[DFT-r2SCAN] NiSi3P4 (space group I-42m): V/N = 17.3 Å³ per atom [experiment: volume = 17.22 Å³/atom (diffraction)]
[r2SCAN+D4] LaWN3 (space group R3c): crystal density = 9.43 g/cc, energy above the lowest-energy combination of other phases = -110 meV per atom
[r2SCAN+rVV10] Fe5Sn (space group Cmmm): V/N = 13.1 Å³ per atom
[DFT-r2SCAN] BeHgGe2P4 (space group I-4): shear modulus = 53 GPa, tensile modulus = 131 GPa
[DFT-r2SCAN] SrTiN2 (space group P4/nmm), (001) surface: IP = 2.64 eV
[DFT-r2SCAN] TiTa6Nb2 (space group P-3m1), (01-13) surface: workfunction = 4.74 eV
[r2SCAN+rVV10] (0001) YCuTe2 surface (space group P3m1) (remark: may be polar): γ_surf = 0.41 J/m2
[DFT-r2SCAN] La4N3F (space group Cmmm): magnetic moment per atom = 0.00 μB per atom
[r2SCAN+U] Ni2Co(PO4)2 (space group P2_1/c): shear modulus = 61 GPa, tensile modulus = 154 GPa
[optB86b-vdW] CaSnO3 (space group R-3): magnetic moment per atom = 0.00 μB per atom
[r2SCAN, with independent particles] Pd4Au3Ga (space group I4/mmm): 365 nm k value of the film = 2.41, index of refraction of the film at 365 nm = 1.72
[DFT-r2SCAN] V6AlSn (space group Pm-3): TDDFT absorption depth at 30.4 nm = 21.4 nm, TDDFT absorption depth at 58.4 nm = 23.4 nm, TDDFT reflectance at 30.4 nm = 0.38 %, TDDFT reflectance at 58.4 nm = 7.5 %